Calculated properties

- MnAs2FeO6 [R3, No. 146], keeping the MnSb2FeO6 lattice: PW91 density of states within about 0.2 eV of the Fermi level 0.219 states/eV per atom, spin polarisation near the Fermi level -100 %, largest spin moment on one atom 3.855 μB
- PtNi3SiGe3 [Pm, No. 6], (001)-plane biaxial strain: -3%, cell clamped out of plane: GGA-PBEsol density of states within about 0.2 eV of the Fermi level 0.299 states/eV per atom, mean in-plane stress, positive in tension -13.91 GPa
- praseodymium copper carbide (PrCu3C2) [P6/mmm, No. 191]: GGA-PBE density 8.160 g/cm³, mean distance to the nearest neighbour 2.272 Å, lattice constant a 5.305 Å, lattice constant c 2.968 Å, mean distance from the Cu site to its 4 nearest neighbours 2.133 Å
- TiSi (titanium monosilicide) [Cmmm, No. 65]: PW91 density of states within about 0.2 eV of the Fermi level 0.586 states/eV per atom, mean Fermi velocity 4.195 10⁵ m/s
- Mn2Fe2CoNi3 intermetallic [P4mm, No. 99]: r2SCAN meta-GGA magnetic moment 2.01 μB/atom
- CrRh3Pb3Sn2 intermetallic [Fmmm, No. 69]: GGA-PBE formation energy -0.11 eV/atom
- HfTiN2 [P-6m2]: GGA-PBE density of states within about 0.2 eV of the Fermi level 0.284 states/eV per atom
- MgSiO3 [R3c], -1.5% uniaxial strain along [0001]: rigid-ion Morse (force field) volume 8.8 Å³/atom [observed: unstrained MgSiO3 (Pbca): volume = 10.42 Å³/atom (diffraction)]
- InAlPSb [Pmm2]: GW (G₀W₀@PBE) calculated band gap 0.70 eV
- RbKAs2F12 [P-1], on the lattice of CsKAs2F12: GGA-PBEsol hole mass (harmonic mean over directions) 5.128 m_e
- HfZrTi2O8 [Cm]: MACE-MPA-0 (machine-learned potential) formation energy -3.39 eV/atom
- Ta2ZnSn [Pmmm], +1.6% biaxial strain in the (001) plane: PET-OMAD-S (machine-learned potential) lowest optical phonon at the zone centre (negative if imaginary) -30.44 cm⁻¹